hexagonal PtRu2Ni (space group P-6m2, hexagonal) by r2SCAN -> volume 13 Å³/atom
tetragonal GeBiSbS4 (space group I-4m2, tetragonal) by optB88-vdW -> volume 25 Å³/atom
rock-salt CdS (space group Fm-3m, cubic) by PBEsol (remark: without LO-TO splitting) -> ω_max(Γ) 147 cm^-1; vs measured: CdS (F-43m): highest zone-centre phonon 246 cm⁻¹ (film, 4.1 nm, 100 K, in situ resonant Raman)
monoclinic CaMn4O7 (space group C2/c, monoclinic) by PBE+U -> net spin moment 1.3 μ_B/atom
orthorhombic CuZnTe2 (space group Pmc21, orthorhombic) by SevenNet-l3i5 (machine-learned potential) -> bulk modulus B0 45 GPa
tetragonal CaAu2Si2 (space group I4/mmm, tetragonal), at 6 GPa by r2SCAN -> electronic DOS in a window of about ±0.2 eV centered on the Fermi energy 0.239 states/eV per atom
rhombohedral CsGeBr3, applied [0001]–[11-20] shear of +1.5% by PBEsol -> mean nearest-neighbour distance 2.867 Å, smallest first-neighbour distance of germanium 2.606 Å, longest Ge–neighbour distance in the first coordination sphere 2.923 Å
orthorhombic Au4PbSnP4 (space group Amm2, orthorhombic), -0.75% isotropic strain within the (001) plane by PBE -> energy relative to the unstrained structure 1.227 meV atom⁻¹, mean in-plane stress (negative in compression) -1.287 GPa
Li2Mn2Nb2O9 (space group C2/c) by PBE+U -> E_f -2.5 eV per atom
cubic Ta3SiGe4 (space group P-43m, cubic) by rev-vdW-DF2 -> electronic DOS in a window of about ±0.2 eV centered on the Fermi energy 0.688 states/eV per atom
monoclinic SnSiO4 (space group Pc, monoclinic), +1% isotropic strain within the (001) plane by HSE06@PBE -> calculated band gap 4.3 eV
monoclinic TiSi2O6 (space group C2, monoclinic), -0.75% isotropic strain within the (001) plane by LDA -> volume 13 Å³/atom
trigonal WSn2NbS8 (space group P3m1, trigonal) by LDA (remark: doubtful) -> electronic DOS in a window of about ±0.4 eV centered on the Fermi energy 0.270 states/eV per atom
orthorhombic HfZr2VO8 (space group Amm2, orthorhombic) by WC -> net spin moment 0.1 μ_B/atom
trigonal TiHf3Se2Te6 (space group P3m1, trigonal) by HSEsol -> calculated band gap 0.0 eV
InGa2AlSe6 (space group R3), -3% uniaxial strain along [0001], other dimensions held by LDA -> energy relative to the unstrained structure 7.873 meV atom⁻¹, uniaxial stress (tension positive) -3.853 GPa
monoclinic Sc2O3 (space group C2/m, monoclinic) by r²SCAN+rVV10 -> E_f -3.8 eV per atom; vs measured: Sc2O3 (Ia-3): formation enthalpy -1918.8 kJ/mol (298 K)
BiSBr, two-dimensional (2D) nanosheet by PBE -> lowest ω_opt(Γ) (< 0 if imaginary) -28.42 cm^-1
orthorhombic Ba3ZrSn2O9 (space group Cmmm, orthorhombic) by MACE-MPA-0+D3(BJ) (machine-learned potential) -> volume 15 Å³/atom
rhombohedral Al7Te10 (space group R32, rhombohedral) by LDA -> hole effective mass mh* harmonically averaged over directions 2.510 m_0
MnCoPd3Ni3 (space group P-4m2), -1% uniaxial strain along [001] by PBEsol -> net spin moment 1.1 μ_B/atom
rhombohedral TaRe3S4Te4 (space group R3m, rhombohedral) by PBEsol -> E_f -0.5 eV per atom
CsCl-type ZrZn by LDA -> volume 17 Å³/atom; vs measured: volume 18.56 Å³/atom (diffraction)
Ge4Se3Te (space group Pm) by r²SCAN+rVV10 -> volume 25 Å³/atom
rhombohedral Nd2AlGaO6 (space group R-3, rhombohedral), -1.5% isotropic strain within the (0001) plane by PBEsol -> maximum site-projected spin moment 2.830 μB, energy relative to the unstrained structure 6.798 meV atom⁻¹, mean in-plane stress (negative in compression) -6.399 GPa
sulvanite-type Cu3TaS4 (space group P-43m) by PET-OMAD-S (machine-learned potential) -> bulk modulus B0 42 GPa
monoclinic Pb2Cd2SSe3 (space group Pm, monoclinic) by PBE -> a-axis length 7.239 Å, lattice parameter b 4.185 Å, lattice parameter c 7.239 Å, density 7.288 g/cm^3, mean nearest-neighbour distance 2.875 Å, β angle of the conventional unit cell 109.4 degrees
orthorhombic La2Ti2O7 (space group Cmc21, orthorhombic), applied [001]–[100] shear of +3% by SevenNet-0 (machine-learned potential) -> energy relative to the unstrained structure 3.271 meV atom⁻¹, τ_shear 2.669 GPa
rhombohedral Zr2Ti3N5 (space group R-3m, rhombohedral), -0.5% isotropic strain within the (0001) plane by PBE -> volume 11 Å³/atom
tetragonal Mn2Sb (space group P4/nmm, tetragonal), +1.5% uniaxial deformation along [001] by PBE -> volume 17 Å³/atom; vs measured: unstrained Mn2Sb (P4/nmm): volume 18.17 Å³/atom (diffraction)
beta-brass (CuZn) (space group Pm-3m, cubic) by PW91 -> volume 13 Å³/atom; vs measured: volume 12.77 Å³/atom (diffraction)
tetragonal LaGdV2O6 (space group P4/mmm, tetragonal) by PBE (remark: not the ground state) -> E_f -2.8 eV per atom